First-principles data

orthorhombic Al5CoSc3 in No. 38
functional: DFT-r2SCAN
interband ε2 (3 eV): 14
interband ε2 (5 eV): 10

Mg3Ga2Al2 in Immm
functional: DFT-r2SCAN
states at the Fermi level per eV per atom of its element (Ga 4s): 0.10
states at the Fermi level per eV per atom of its element (Ga 4p): 0.37
states at the Fermi level per eV per atom of its element (Al 3p): 0.34

TiPt5As in P4/mmm
functional: DFT-r2SCAN
sizes of spin moments (with spin-orbit coupling, Ti): 0.03 μB

Sr5As3O12Cl apatite
functional: DFT-r2SCAN
electrons per atom (filled shells, As 4s): 0.5
band centre from the valence band top (filled shells, As 4s): -7.40 eV
electrons per atom (filled shells, As 4p): 1.2
band centre from the valence band top (filled shells, As 4p): -3.98 eV
electrons per atom (filled shells, O 2p): 5.1
band centre from the valence band top (filled shells, O 2p): -1.68 eV

monoclinic C5H3N3O2 in No. 14
functional: r²SCAN+rVV10
mean Bader basin volume (C): 7.2 Å³
mean Bader basin volume (H): 3.3 Å³
mean Bader basin volume (O): 17.5 Å³
mean Bader basin volume (N): 15.9 Å³

orthorhombic Zn8Pt2Pd in No. 71
functional: DFT-r2SCAN
field gradient Vzz (Pd): -1.75 ×10²¹ V/m²
field gradient's asymmetry (Pd): 0.28
quadrupole coupling size (Pd): 28.0 MHz
highest NQR line (Pd): 8.26 MHz

tetragonal CuZrY in No. 129
functional: DFT-r2SCAN
permittivity at 633 nm (ε1): -6.3
permittivity at 633 nm (ε2): 22

orthorhombic PtCuSbS3 in No. 19
functional: DFT-r2SCAN
electron mass (along c): 0.43 m_e
electron mass (along b): 0.62 m_e
electron mass (along a): 1.3 m_e

cubic SnNi6Y12 in No. 204
functional: DFT-r2SCAN
volume: 24.3 Å³/atom

orthorhombic AuNi3La4 in No. 25
functional: DFT-r2SCAN
electrons per atom (filled shells, Au 5d): 9.5
band centre from the Fermi level (filled shells, Au 5d): -5.30 eV

orthorhombic Zn2Mg5Sr in No. 71
functional: DFT-r2SCAN
electrons per atom (filled shells, Zn 3d): 10
band centre from the Fermi level (filled shells, Zn 3d): -7.38 eV

triclinic Cu6As4S9 in No. 1
functional: DFT-r2SCAN
elastic constant (C45): 9.7 GPa
elastic constant (C46): -0.6 GPa
elastic constant (C56): -0.4 GPa

LaAg2Zn2 in I4/mmm
functional: DFT-r2SCAN
bulk modulus: 75 GPa

tetragonal Ga3Au4YSr2 in No. 115
functional: DFT-r2SCAN
bulk modulus: 71 GPa

orthorhombic Sr8Si11 in No. 44
functional: DFT-r2SCAN
states at the Fermi level: 0.47 per eV per atom

monoclinic C15H11I2MnN3 in No. 15
functional: DFT-HSE06
calculated band gap: 2.73 eV

monoclinic PbCaRb2Cl6 in No. 14
functional: r²SCAN+rVV10
electron density of states mass: 1.5 m_e
effective density of conduction states at 300 K: 4.6e+19 per cm³
distance to the next conduction band: 0.00 eV
hole mass: 3.0 m_e
hole density of states mass: 3.9 m_e
effective density of valence states at 300 K: 1.9e+20 per cm³

orthorhombic GaZnAu4 in No. 36
functional: DFT-r2SCAN
unscreened plasma energy of free electrons: 5.55 eV
least unscreened plasma energy over polarisations: 5.20 eV
plasmonic quality −ε1/ε2 at 633 nm: 0.96
sunlight absorbed by an opaque piece: 25 %
daylight through a 10 nm film: 22 %
width of hyperbolic range: 0.00 eV

rhombohedral AlY3O6 in No. 148
functional: DFT-r2SCAN
field gradient Vzz (Y): -5.87 ×10²¹ V/m²
field gradient's asymmetry (Y): 0.29

orthorhombic Al5CuRh6 in No. 65
functional: DFT-r2SCAN
absorption of a small sphere in water (400 to 700 nm): 16 μm²/μm³
absorption of a small sphere in water (700 to 1350 nm): 6.0 μm²/μm³

orthorhombic AuNiHf in No. 63
functional: DFT-r2SCAN
mean Bader basin volume (Hf): 12.9 Å³
mean Bader basin volume (Ni): 15.2 Å³
mean Bader basin volume (Au): 20.8 Å³

tetragonal In2Cu2PtPdTi2 in No. 115
functional: DFT-r2SCAN
bulk modulus: 154 GPa

orthorhombic Ni2Fe in No. 63
functional: DFT-r2SCAN
reflectance (450 nm): 64 %
reflectance (550 nm): 65 %
reflectance (633 nm): 62 %
reflectance (650 nm): 62 %

tetragonal strontium niobium oxynitride in No. 99
functional: DFT-HSE06
calculated band gap: 2.99 eV
measured: SrNbO2N (alloy, I4/mcm): band gap 1.9 eV (optical absorption edge)